Simulation summary

Task: estimate the DFT-PBEsol result for monoclinic MgMn3SeTe3 (No. 5) (at the lattice parameters of MgMn3STe3).
Answer: average nearest-neighbor distance 2.539 Å and Se-site bond length averaged over the 4 nearest neighbours 2.445 Å

Task: estimate the DFT (LDA) result for tetragonal ZrVAu (No. 129) (2.5 GPa).
Answer: density of electronic states g(E) within roughly 0.2 eV on either side of the Fermi level 1.006 states/eV per atom

Q: What does DFT-PBEsol give for orthorhombic YZrAg2 (No. 38)?
A: The ν_VRH is 0.398, the polycrystalline P-wave velocity is 3.754 km/s, the isotropic aggregate V_S is 1.549 km/s and the Debye temperature from elastic constants is 188.5 K.

Task: estimate the DFT-r2SCAN result for tetragonal AuZn2AlTe4 (No. 121) (at the lattice parameters of AgZn2AlTe4).
Answer: theoretical direct gap E_g,dir 1.162 eV

Q: What does DSH give for trigonal SrCa2O3 (No. 164)?
A: The theoretical band-gap energy is 6.68 eV.

Task: estimate the PET-OMat-S (machine-learned potential) result for orthorhombic GaAlAsSb (No. 25).
Answer: atomic volume 26.8 Å3/atom

Task: estimate the HISS result for Co4HfNbSi4 (Cmmm).
Answer: bulk elastic modulus 234 GPa

Task: estimate the DFT-r2SCAN result for tetragonal BeCN2 (No. 119) (+1% [001] uniaxial strain).
Answer: atomic volume 9.5 Å3/atom

Task: estimate the r2SCAN+rVV10 result for CdAg2VS4 (I-4).
Answer: theoretical band-gap energy 0.00 eV

Q: What does PET-OMat-S (machine-learned potential) give for BaSrZn2Sn2 (P-3m1)?
A: The atomic volume is 30.4 Å3/atom.

Task: estimate the DFT-r2SCAN result for cubic dimagnesium germanide.
Answer: VRH shear modulus G 50.09 GPa, E_Hill 116.0 GPa, elastic stiffness coefficient c11 125.2 GPa, elastic stiffness coefficient c12 22.30 GPa and elastic stiffness coefficient c44 49.20 GPa
In the lab, it shows a shear modulus of 46.8 GPa (Voigt average from measured stiffnesses), a C11 of 117.9 GPa (sound velocities), a C12 of 23 GPa and a C44 of 47 GPa (single crystal, 298 K, adiabatic).

Q: What does PET-OMat-S (machine-learned potential) give for ZrV3P2 (I4mm)?
A: The VRH shear modulus G is 83.03 GPa, the E_Hill is 215.2 GPa, the elastic stiffness coefficient c11 is 233.5 GPa, the elastic stiffness coefficient c12 is 173.3 GPa, the elastic stiffness coefficient c13 is 109.7 GPa and the elastic stiffness coefficient c33 is 332.2 GPa.